crystal & symmetry & measured & theory & result \\
\hline
ordered Nb0.5Ta0.5C & P4/mmm & - & PET-OMat-S (machine-learned potential) & Hill shear modulus 166.9 GPa; isotropic Young's modulus in the Voigt–Reuss–Hill (VRH) scheme 422.6 GPa; C11 511.6 GPa; C12 248.2 GPa; C13 141.2 GPa; C33 619.3 GPa \\
antifluorite dimagnesium stannide & - & shear modulus = 34.2 GPa (Voigt average from measured stiffnesses), C11 = 82.4 GPa (300 K), C12 = 20.8 GPa (300 K), C44 = 36.6 GPa (sound velocities) & PET-OMAD-S (machine-learned potential) & Hill shear modulus 21.65 GPa; isotropic Young's modulus in the Voigt–Reuss–Hill (VRH) scheme 55.63 GPa; C11 66.41 GPa; C12 31.42 GPa; C44 24.96 GPa; ν_VRH 0.285 \\